First-principles data

WMoSe2Te2 [P3m1] was studied in PBE+D3(BJ), where its volume per atom equals 21.9 Å^3/atom.

Within r²SCAN, Pb3GeSn2 [P3m1] is found to have a volume per atom of 36.3 Å^3/atom.

Nb5C2N3 [R-3m] (+2% biaxial strain in the (10-10) plane) was studied in PET-OMAD-S (machine-learned potential), where its volume per atom equals 11.0 Å^3/atom.

Within MACE-MPA-0 (machine-learned potential), CsAgO [I4/mmm] (started as I4/mmm) is found to have a volume per atom of 28.2 Å^3/atom. Experiment gives it a volume of 26.96 Å³/atom (diffraction).

monoclinic AlNbO4 (-1.2% uniaxial strain along [100]) was studied in LAK, where its volume per atom equals 11.8 Å^3/atom.

CrGa4 [Im-3m] was studied in GGA-PBE, where its volume per atom equals 18.4 Å^3/atom.

D023 HfAl3 (+1% uniaxial strain along [001]) was studied in GGA-PBEsol, where its volume per atom equals 16.9 Å^3/atom.

α-quartz SiO2 [P3221] was studied in BKS (force field), where its volume per atom equals 12.7 Å^3/atom. As measured, it has a volume of 12.55 Å³/atom (diffraction).

Within Stillinger-Weber (force field), Zn3S2Se [P3m1] is found to have a volume per atom of 20.9 Å^3/atom.

Within GGA-PBE, fcc Pd is found to have a volume per atom of 15.4 Å^3/atom. In the lab, Pd (Fm-3m) shows a volume of 14.75 Å³/atom (diffraction).

SrAl4 [I4/mmm] was studied in SevenNet-0 (machine-learned potential), where its volume per atom equals 22.3 Å^3/atom.

Within GGA-PBE, Cd8Se3Te5 [Pm] (-1.2% uniaxial strain along [010]) is found to have a volume per atom of 33.9 Å^3/atom.

TaNb4N5 [C2/m] (at 10 GPa) was studied in GGA-PBEsol, where its volume per atom equals 10.2 Å^3/atom.

HfSiC2 [P63mc] was studied in GGA-PBEsol, where its volume per atom equals 13.0 Å^3/atom.

Within PET-OMat-S+D3(BJ) (machine-learned potential), MgCr2O4 [I41/amd] (remark: doubtful) is found to have a volume per atom of 10.7 Å^3/atom. Measurements on it find a volume of 10.31 Å³/atom (diffraction).

α-Sc (+2.25% biaxial strain in the (10-10) plane) was studied in WC, where its volume per atom equals 24.3 Å^3/atom. In experiments on unstrained Sc (P63/mmc), the volume is 25.00 Å³/atom (diffraction).

Within WC, Pb3HfNb2O9 [Cmmm] (-1% biaxial strain in the (001) plane) is found to have a volume per atom of 13.3 Å^3/atom.

In2AlAsSb2 [P3m1] was studied in GGA-PBEsol, where its volume per atom equals 30.6 Å^3/atom.

LiMnO2 [Fddd] was studied in PET-OMat-S (machine-learned potential), where its volume per atom equals 9.7 Å^3/atom. Measurements on LiMnO2 (Pmmn) find a volume of 9.23 Å³/atom (diffraction).

YPbAsI2 [P-6m2] was studied in r²SCAN+rVV10, where its volume per atom equals 45.0 Å^3/atom.

cubic elpasolite Rb2KVF6 was studied in GGA-PBEsol, where its volume per atom equals 17.3 Å^3/atom. In experiments on it, the volume is 17.36 Å³/atom (diffraction).

Within GGA-PBEsol, AgMgAuSn [F-43m] (at 3 GPa) is found to have a volume per atom of 18.3 Å^3/atom.

Sn2STe [P4/mmm] was studied in GGA-PBE, where its volume per atom equals 29.2 Å^3/atom.

beta-Si3N4 [P63/m] (+2.4% biaxial strain in the (0001) plane) was studied in MACE-MPA-0 (machine-learned potential), where its volume per atom equals 11.0 Å^3/atom. When unstrained Si3N4 (P63/m) is measured, the volume is 10.39 Å³/atom (150 K, diffraction).